| crystal | symmetry | method | remark | volume [Å³/atom] | lab value |
|---|---|---|---|---|---|
| monoclinic SrSnS₂ | P2₁/m, No. 11 | MACE-MPA-0 (machine-learned potential) | - | 27.1 | - |
| monoclinic Zn₃Si₂GeP₆ | C2, No. 5 | DFT (PBEsol) | - | 19.0 | - |
| tetragonal Nb₃Te₂ | I4/mmm, No. 139 | rev-vdW-DF2 | - | 22.3 | - |
| rhombohedral H₆SeSBr₂ | R3m, No. 160 | r2SCAN+D3(BJ) | doubtful: it relaxed to a cell whose proportions differ from the given one's by over 8% | 15.5 | - |
| tetragonal Ca₃ZrPd₄ | P4/mmm, No. 123 | MACE-MPA-0 (machine-learned potential) | - | 21.4 | - |
| monoclinic Mg₅STe₂Se₂ | Cm, No. 8 | HSE06 hybrid DFT | - | 28.1 | - |
| monoclinic CaMg₅InGa | C2/c, No. 15 | DFT (PBEsol) | - | 23.3 | - |
| tetragonal Sc₄Co₃Cu | P4/mmm, No. 123 | PET-OMat-S (machine-learned potential) | - | 15.7 | - |
| hcp Au | P6₃/mmc, No. 194 | PET-MAD-S 1.6 (machine-learned potential) | - | 17.9 | volume = 17.77 Å³/atom (diffraction) |
| D019 MoCo3 | P63/mmc | DFT (PBEsol) | - | 11.1 | volume = 11.69 Å³/atom (diffraction) |
| monoclinic Pt₂CoNi₃Cu₆ | Cm, No. 8 | DFT (PBEsol) | - | 11.8 | - |
| trigonal CoPtNi₂Si₅ | P3m1, No. 156 | MACE-MPA-0 (machine-learned potential) | - | 13.7 | - |
| tetragonal Ta₂CrWN₂ | P4mm, No. 99 | HISS | - | 11.5 | - |
| hexagonal Mg₃Y₃AuCu₂ | P6̄2m, No. 189 | r2SCAN meta-GGA | - | 21.8 | - |
| orthorhombic V₄NiPd₂ | Cmmm, No. 65 | HSE06 hybrid DFT | - | 13.4 | - |
| tetragonal LiLuS₂ | I4₁/amd, No. 141 | r2SCAN meta-GGA | - | 19.4 | - |
| monoclinic CrRh₂Te₄ | C2/m, No. 12 | SevenNet-0 (machine-learned potential) | - | 23.6 | - |
| tetragonal Mg₂La₄Ir₅RhGa₈ | I4̄2m, No. 121 | r2SCAN meta-GGA | - | 19.6 | - |
| monoclinic Ag₄Ga₃ | Cm, No. 8 | PET-MAD-S 1.6 (machine-learned potential) | - | 17.2 | - |
| rhombohedral NaHgF₃ | R3c, No. 161 | DFT (PBEsol) | - | 15.0 | - |
| Al2NP | Pmc21 | r2SCAN+D3(BJ)-ATM | - | 14.6 | - |
| TaCo6Si6 | P6/mmm | r2SCAN+rVV10 | - | 11.4 | - |
| triclinic Y₂Pt₂GaSn₂ | P1, No. 1 | DFT (PBEsol) | - | 20.7 | - |
| cubic MnTe | F4̄3m, No. 216 | HSE06 hybrid DFT | - | 33.1 | MnTe (P63/mmc): volume = 25.08 Å³/atom (diffraction) |
| hexagonal MnCo₃Ni₃ | P6₃/m, No. 176 | r2SCAN meta-GGA | - | 11.0 | - |
| tetragonal BaSr₂Fe₂O₆ | I4/mmm, No. 139 | rigid-ion Morse (force field) | not the ground state | 14.7 | - |
| monoclinic SnPO₃F | P2₁/c, No. 14 | vdW-DF-cx | - | 14.0 | volume = 14.88 Å³/atom (diffraction) |
| monoclinic Ag₇AuCuSn₂ | Cm, No. 8 | DFT (PBEsol) | - | 17.2 | - |
| orthorhombic Ni₄Cu₂Ag | Amm2, No. 38 | r2SCAN meta-GGA | - | 11.7 | - |
| tetragonal Sc₃NiZn₂ | P4/mmm, No. 123 | MACE-MPA-0 (machine-learned potential) | - | 17.7 | - |
| orthorhombic HfV₂Ta₆C₆ | Immm, No. 71 | PET-OMat-S (machine-learned potential) | - | 12.7 | - |
| Sr7CaRu4Ga4 | R3m | r2SCAN meta-GGA | - | 32.5 | - |